Formula; Space group; System; Functional; Remark; Result; measured
AgF; No. 194; Mg_{Ag} defect, 1 in 18; DFT (PBEsol); -; density of states within about 0.4 eV of the Fermi level 0.047 states/eV per atom; -
AsScTe; No. 62; -; r2SCAN meta-GGA; -; "lattice constant a 7.246 Å; lattice constant b 3.927 Å; lattice constant c 9.490 Å; density 6.088 g/cm³; mean distance to the nearest neighbour 2.810 Å; shortest distance between two atoms 2.571 Å"; -
ilmenite-type ZnSnO3; R-3; Ta substituting for Sn, 12.5% Ta; r2SCAN meta-GGA; -; "calculated widest gap near the Fermi level 2.267 eV; calculated gap between filled and empty levels 0.000 eV"; undoped ZnSnO3 (R-3): optical gap 3.7 eV (at an unstated temperature, by optical absorption)
TiMoSi; Pnma; neutral Mo-on-Ti antisite, 24-atom cell, from the pure elements; DFT (PBEsol); -; formation energy 1.27 eV; -
Mg2C; Fm-3m; (111) surface, 9.4 Å film; DFT-LDA; -; ionization energy 2.81 eV; -
AuBr3K; -; (100)-oriented film, about 11 Å thick (on the ordered crystal's own axes); HSE06 hybrid DFT; -; ionization energy 5.84 eV; -
BC2Mo2Sc2; No. 1; -; r2SCAN meta-GGA; -; "density of states within about 0.4 eV of the Fermi level 0.450 states/eV per atom; energy of mixing from Sc2Mo2C3 and Sc2Mo2B3 in the C2/m structure 21.04 meV/atom"; -
CaMnF6; Fm-3m; Ga substituting for Mn, 1 in 4; DFT (PBEsol); doubtful: the moment doesn't fit the electron count, so bands are partly filled on this k-mesh; "net spin moment of the cell 8.244 μB; largest spin moment on one atom 2.439 μB"; -
Cd4PbTe5; No. 44; (100) surface plane, 4.6 Å film; HSE06 hybrid DFT; -; calculated smallest direct gap 2.750 eV; -
Li2O6RuSn; No. 34; -; r2SCAN meta-GGA; -; formation energy -1.55 eV per atom; -
Ga2S2Te2Zn; No. 1; -; DFT (PBEsol); -; elastic Debye temperature 249.0 K; -
C2KRb; No. 62; -; SCAN+rVV10; -; hole mass (harmonic mean over directions) 2.297 m_e; -
Hf4BiAsP2; P-6m2; (11-20) surface, 7.5 Å film; r2SCAN meta-GGA; -; work function 4.08 eV; -
CaS5Sn2; No. 59; 2D sheet, 2 layers; HSE06+D3(BJ); -; "calculated smallest direct gap 2.320 eV; hole mass (harmonic mean over directions) 0.669 m_e"; -
Ru2PtNiAl4; P4mm; -; DFT-LDA; -; density of states within about 0.2 eV of the Fermi level 0.413 states/eV per atom; -
CaMgSc2Zn4; No. 166; -; DFT (PBEsol); -; lowest optical phonon at the zone centre (negative if imaginary) 81.46 cm⁻¹; -